First-principles data

Within PBEsol, Ta<sub>2</sub>NaAgO<sub>6</sub> in Amm2, orthorhombic is found to have a mean atomic volume of 12 Å^3/atom.
HfCe<sub>2</sub>N<sub>2</sub>S<sub>2</sub> in I4/mmm, tetragonal was studied in PBEsol, where its mean atomic volume equals 18 Å^3/atom.
Within r2SCAN, CaZnTi4O8 in Amm2 is found to have a mean atomic volume of 10 Å^3/atom.
Within r2SCAN, CuRu<sub>4</sub>Ta<sub>3</sub> in Pmmm, orthorhombic (uniaxially strained by +2% along [001]) is found to have a mean atomic volume of 15 Å^3/atom.
In the lab, BaAg2GeS4 (I-42m) shows a volume of 23.36 Å³/atom (diffraction). Within r2SCAN, BaAg2GeS4 in I222 is found to have a mean atomic volume of 24 Å^3/atom.
Mg<sub>6</sub>Cd<sub>2</sub>S<sub>5</sub>Te<sub>3</sub> in P3m1, trigonal (-0.5% biaxial strain parallel to (0001)) was studied in HSE06, where its mean atomic volume equals 27 Å^3/atom.
Within PET-OMat-S (machine-learned potential), BiIn<sub>2</sub> in Fm-3m, cubic is found to have a mean atomic volume of 35 Å^3/atom.
Within r2SCAN, Mn<sub>3</sub>NaO<sub>6</sub> in C2/m, monoclinic is found to have a mean atomic volume of 12 Å^3/atom.
GdSH in P4/nmm, tetragonal (under 6 GPa pressure) was studied in BEEF-vdW, where its mean atomic volume equals 15 Å^3/atom.
When unstrained NbKO3 (P4mm) is measured, the volume is 12.98 Å³/atom (diffraction). Within r2SCAN, NbKO<sub>3</sub> in P4mm, tetragonal (-2% biaxial strain parallel to (110)) is found to have a mean atomic volume of 13 Å^3/atom.
Within r2SCAN, CaIrFeP2 in I-4m2 is found to have a mean atomic volume of 15 Å^3/atom.
Within SG4, Al<sub>2</sub>Au<sub>5</sub>Ca<sub>2</sub> in P4/mmm, tetragonal (-0.5% biaxial strain parallel to (100)) is found to have a mean atomic volume of 20 Å^3/atom.